Task: estimate the SCAN result for Sr3Ca3As4N2 [P-62m, No. 189].
Answer: calculated bandgap 0.34 eV

Q: What does PET-OMAD-S (machine-learned potential) give for Si2Te [Cmcm] (remark: doubtful: it includes the strain energy of another functional's geometry)?
A: The formation energy per atom is 0.03 eV per atom.

Q: What does TPSS give for B2 RhAl (-2% (110) biaxial strain)?
A: The electronic density of states near the Fermi level (within about 0.2 eV) is 0.294 states/eV per atom, the average Fermi velocity is 5.327 10⁵ m/s, the strain energy is 14.22 meV per atom and the ⟨σ_∥⟩ (tension positive) is -8.922 GPa.

Q: What does PET-MAD-S 1.6 (machine-learned potential) give for In3B3PSb5 [Pmm2, No. 25]?
A: The formation energy per atom is 0.63 eV per atom.

When unstrained Fe3Al (Fm-3m) is measured, the saturation moment per atom is 1.3 μB.
Q: What does MS-B86bl give for D03-ordered Fe3Al (+1.5% strain along [110], no Poisson relaxation)?
A: The net magnetization is 1.69 μ_B/atom.

Task: estimate the LDA result for AgMnF3 [Pm-3m].
Answer: elastic tensor component C12 83.45 GPa, elastic tensor component C44 13.15 GPa, Voigt-Reuss-Hill Poisson ratio ν_VRH 0.410, speed of sound (longitudinal, polycrystalline) 4.897 km/s, S-wave velocity of the polycrystalline material 1.914 km/s and Debye characteristic temperature from elastic data 278.1 K

Q: What does HSE06 give for Rb2PbCl4 [C2/m, No. 12] (remark: doubtful: it relaxed to a cell whose proportions differ from the given one's by over 8%)?
A: The calculated bandgap is 4.35 eV.

Task: estimate the PET-OMAD-S (machine-learned potential) result for Zr4PbSiN2 [P2/m, No. 10] (using the Ti4PbSiN2 cell parameters).
Answer: Hill-averaged shear modulus G_H 85.00 GPa, aggregate Young's modulus Y (VRH) 233.9 GPa, Voigt-Reuss-Hill Poisson ratio ν_VRH 0.376, speed of sound (longitudinal, polycrystalline) 6.657 km/s, S-wave velocity of the polycrystalline material 2.970 km/s and Debye characteristic temperature from elastic data 418.7 K

Experimentally, unstrained UAu2 (P-3m1) has a volume of 20.30 Å³/atom (diffraction).
Q: What does HSE06 give for UAu2 [Cmmm, No. 65] (+1% (001) biaxial strain)?
A: The V/N is 21.2 Å^3/atom.

Task: estimate the PBEsol result for GeSe2 [I-42d, No. 122] (under an applied pressure of 2 GPa) (remark: doubtful: it relaxed to a cell whose proportions differ from the given one's by over 8%).
Answer: average electron effective mass 0.38 m0

Task: estimate the rev-vdW-DF2 result for Hf4ZrS6Se4 [P3m1, No. 156] (under an applied pressure of 2 GPa).
Answer: V/N 22.0 Å^3/atom

Task: estimate the DD-RSH-CAM result for C6H8F4Hg2N2 [P-1, No. 2].
Answer: calculated bandgap 5.72 eV

Task: estimate the PBE0 result for C2H6Cl5SeTa [Cmc21, No. 36] (under +1.12% shear between [001] and [100]) (remark: doubtful: the cell may not be fully relaxed).
Answer: calculated minimum vertical band gap 3.973 eV

Task: estimate the MS-B86bl result for PbRhO3 [P63/mmc, No. 194].
Answer: reflectance at 589 nm 23.66 %, refractive index at 589 nm 2.669, k at 589 nm 0.724, refractive index at 193 nm 1.547 and k at 193 nm 2.249

Task: estimate the HSE06 result for CrRhPtPd [P4mm, No. 99] (+3% (100) biaxial strain).
Answer: electronic density of states near the Fermi level (within about 0.4 eV) 0.548 states/eV per atom and largest on-site spin moment 3.313 μB

Q: What does MACE-MPA-0 (machine-learned potential) give for CuGa2PS2 [I-4m2] (+4.5% uniaxial strain along [001])?
A: The V/N is 20.1 Å^3/atom.

Task: estimate the r²SCAN result for Li2TaBiO6 [R3, No. 146].
Answer: a-axis lattice constant 5.213 Å, unit cell dimension c 14.03 Å, D_calc 7.540 g/cm³, average distance from each atom to its closest neighbor 1.976 Å, shortest Ta–neighbor distance in the first coordination shell 1.945 Å and distance from Ta to its farthest first-shell neighbor 2.037 Å

Task: estimate the SevenNet-l3i5 (machine-learned potential) result for Ti4FeAl2O [P-3m1, No. 164].
Answer: bulk modulus B_0 103 GPa

Task: estimate the PBEsol result for BiScO3 [R3c].
Answer: calculated bandgap 3.07 eV

Q: What does PBEsol give for Ti2SiCrC4 [P3m1, No. 156] (using the Ti2SiMoC4 cell parameters)?
A: The elastic tensor component C13 is 92.35 GPa, the elastic tensor component C33 is 272.9 GPa, the elastic tensor component C44 is 37.19 GPa, the largest on-site spin moment is 1.534 μB, the Voigt-Reuss-Hill Poisson ratio ν_VRH is 0.328 and the speed of sound (longitudinal, polycrystalline) is 7.888 km/s.

Q: What does r²SCAN give for MgCdPbSnTe4 [P2/m, No. 10]?
A: The V/N is 30.5 Å^3/atom.

Q: What does r²SCAN give for Ti4BC [Imma, No. 74]?
A: The V/N is 14.0 Å^3/atom.

Q: What does PBEsol+D3 give for β-tridymite SiO2 (under +1.5% shear between [11-20] and [0001])?
A: The strain energy is 0.514 meV per atom and the σ_shear is 0.637 GPa.

Q: What does r²SCAN give for YNbO4 [I41/amd, No. 141]?
A: The average electron effective mass is 1.03 m0.

Task: estimate the HSE06+BSE result for double perovskite Sr2AlNbO6 (-1.5% (001) biaxial strain).
Answer: E_b^exc of the direct-exciton ground state 0.633 eV and refractive index at 589 nm including excitonic effects 2.183

Q: What does PBEsol give for HfTiMo2Si4 [Pmm2, No. 25]?
A: The calculated bandgap is 0.00 eV.

Q: What does HSE06+D3(BJ) give for In3Te4 [R-3m, No. 166]?
A: The electronic density of states near the Fermi level (within about 0.2 eV) is 0.181 states/eV per atom.

Task: estimate the HSE06 result for Cd4GeSiO8 [P2/m, No. 10] ((010) biaxial strain, ε_∥ = +2.4%, ε_⊥ = 0).
Answer: average electron effective mass 0.21 m0

Task: estimate the PBEsol result for TiGeO4 [I-4m2, No. 119].
Answer: Hill-averaged shear modulus G_H 69.85 GPa, aggregate Young's modulus Y (VRH) 187.0 GPa, elastic tensor component C11 349.5 GPa, elastic tensor component C12 110.5 GPa and elastic tensor component C13 145.0 GPa

Task: estimate the r²SCAN result for Ni2CuIn4 [R-3m, No. 166] (remark: doubtful: two programs disagree under PBEsol).
Answer: D_calc 8.101 g/cm³ and unit cell dimension c 25.66 Å

Task: estimate the PBEsol result for CsRbPb2Br6 [P4/mmm] (+3.6% shear strain between [110] and [001]).
Answer: calculated minimum vertical band gap 1.387 eV

Q: What does mTASK give for Mg2Pb2S2TeSe [Pm, No. 6]?
A: The absorption edge at α = 10 μm⁻¹ is 3.071 eV, the reflectance at 589 nm is 17.23 %, the refractive index at 589 nm is 2.419, the k at 589 nm is 0.000, the refractive index at 193 nm is 1.922 and the k at 193 nm is 1.268.